Simulation summary

We ran r²SCAN on Cs2PdBr4 [P4/mmm] (remark: doubtful) and found that its hole effective mass mh* harmonically averaged over directions is 3.981 mₑ. When B2NP [Cm] (+0.75% biaxial strain in the (001) plane) is calculated with PBE, the hole effective mass mh* harmonically averaged over directions is 0.406 mₑ. When the tin magnesium oxide SnMgO2 [P4mm] is calculated with PBEsol (remark: doubtful), the hole effective mass mh* harmonically averaged over directions is 1.688 mₑ. We ran revPBE+D3(BJ) on ZnGeN2 [Pna21] (on the lattice of ZnSiN2) and found that its hole effective mass mh* harmonically averaged over directions is 0.580 mₑ. When Pb3SnF10 [Pmmm] is calculated with PBE, the hole effective mass mh* harmonically averaged over directions is 1.691 mₑ. As measured, MnGeO3 (R-3) has an ordered moment of 4.6 μB (for Mn, at 4.2 K, by neutron diffraction, on a powder). We ran LAK on ilmenite-type MnGeO3 (under 10 GPa) and found that its hole effective mass mh* harmonically averaged over directions is 2.713 mₑ and its largest local magnetic moment (spin contribution) is 4.492 Bohr magnetons. When RbLuSbI [R3m] (under 4 GPa) is calculated with PBEsol, the hole effective mass mh* harmonically averaged over directions is 0.547 mₑ. We ran PBE on AuScSSe [R3m] and found that its hole effective mass mh* harmonically averaged over directions is 0.242 mₑ. When TeMoO6 [P4mm] is calculated with LDA (remark: doubtful: the gap is so narrow that the bands may be inverted), the hole effective mass mh* harmonically averaged over directions is 1.483 mₑ. We ran PBEsol on AgGaSeS [I212121] (under biaxial strain of -3% in the (001) plane, other dimensions fixed) and found that its hole effective mass mh* harmonically averaged over directions is 0.261 mₑ, its strain energy is 20.91 meV/atom and its half-trace of the in-plane stress tensor (compression negative) is -5.076 GPa. When CdTeMoO6 [P-421m] (-1.2% biaxial strain in the (001) plane) is calculated with rev-vdW-DF2, the hole effective mass mh* harmonically averaged over directions is 1.808 mₑ, the strain energy is 2.510 meV/atom and the half-trace of the in-plane stress tensor (compression negative) is -2.165 GPa. We ran PBE on LiLaSn2O6 [Pmm2] (remark: doubtful) and found that its hole effective mass mh* harmonically averaged over directions is 1.676 mₑ. We ran LDA on LaYBr3Cl3 [P-6] (ε_biax = +2.25% in the (0001) plane) (remark: doubtful) and found that its hole effective mass mh* harmonically averaged over directions is 1.032 mₑ. We ran PBEsol on cubic BaZrO3 (+1.2% [111] uniaxial strain) and found that its hole effective mass mh* harmonically averaged over directions is 1.173 mₑ, its strain energy is 1.358 meV/atom and its longitudinal stress in uniaxial tension (+) or compression (−) is 2.615 GPa. We ran r²SCAN on the lanthanum yttrium scandium oxide La2YSc3O9 [P4/mmm] and found that its hole effective mass mh* harmonically averaged over directions is 0.745 mₑ. When W4Se7Te [P3m1] is calculated with PBE+D3(BJ), the hole effective mass mh* harmonically averaged over directions is 1.180 mₑ. We ran PBEsol on the lithium yttrium bismuth sulfide Li2YBiS4 [C2/m] and found that its hole effective mass mh* harmonically averaged over directions is 0.910 mₑ. We ran PBEsol on the zirconium tin oxide ZrSnO4 [C2] (lattice fixed to that of GeSnO4) (remark: doubtful) and found that its hole effective mass mh* harmonically averaged over directions is 6.137 mₑ. We ran PBE on the scandium copper indium oxide ScCu3In2O6 [C2/m] (remark: doubtful) and found that its hole effective mass mh* harmonically averaged over directions is 3.613 mₑ. When CdZnW2O8 [P2] (+3% uniaxial strain along [010], other dimensions held) is calculated with LDA, the hole effective mass mh* harmonically averaged over directions is 1.013 mₑ, the strain energy is 5.302 meV/atom and the longitudinal stress in uniaxial tension (+) or compression (−) is 5.091 GPa. We ran PBEsol on KSrHfBiO6 [F-43m] (ε_biax = +0.75% in the (001) plane) (remark: doubtful) and found that its hole effective mass mh* harmonically averaged over directions is 1.343 mₑ. When the magnesium cadmium zinc oxide MgCdZnO3 [P21] (ε_biax = -3% in the (001) plane) is calculated with r²SCAN (remark: doubtful), the hole effective mass mh* harmonically averaged over directions is 0.907 mₑ. When the tungsten molybdenum oxide W3MoO12 [I4mm] (under 2 GPa) is calculated with r²SCAN (remark: doubtful), the hole effective mass mh* harmonically averaged over directions is 1.605 mₑ. We ran rVV10 on cubic perovskite CaHfO3 [Pm-3m] (at 6 GPa) (remark: doubtful) and found that its hole effective mass mh* harmonically averaged over directions is 1.281 mₑ. When the magnesium zinc telluride MgZnTe2 [P-4m2] (ε_biax = +2.4% in the (110) plane) is calculated with SCAN, the hole effective mass mh* harmonically averaged over directions is 0.308 mₑ. When HfZrTiSiO8 [P2] is calculated with LDA (remark: doubtful), the hole effective mass mh* harmonically averaged over directions is 2.801 mₑ. When WMo3S2Se6 [Cm] (ε_biax = -4.5% in the (100) plane) is calculated with GLLB-SC, the hole effective mass mh* harmonically averaged over directions is 0.806 mₑ. When Sn2GeSi3N8 [Pm] ([010]–[100] shear strain: +1.5%) is calculated with PBE (remark: doubtful), the hole effective mass mh* harmonically averaged over directions is 1.600 mₑ. We ran PBEsol on the indium gallium oxide InGaO3 [I4/mcm] (remark: doubtful) and found that its hole effective mass mh* harmonically averaged over directions is 2.328 mₑ. When ideal beta-cristobalite SiO2 (+2.4% [001] uniaxial strain) is calculated with PBE+D3(BJ) (remark: doubtful), the hole effective mass mh* harmonically averaged over directions is 1.326 mₑ. We ran mBJ on wolframite-type MgWO4 [P2/c] (ε_biax = -3% in the (010) plane) (remark: doubtful) and found that its hole effective mass mh* harmonically averaged over directions is 1.769 mₑ. When Zn2STe [P-4m2] (ε_biax = -0.75% in the (110) plane) is calculated with PBE, the hole effective mass mh* harmonically averaged over directions is 0.232 mₑ, the strain energy is 0.711 meV/atom and the half-trace of the in-plane stress tensor (compression negative) is -0.541 GPa.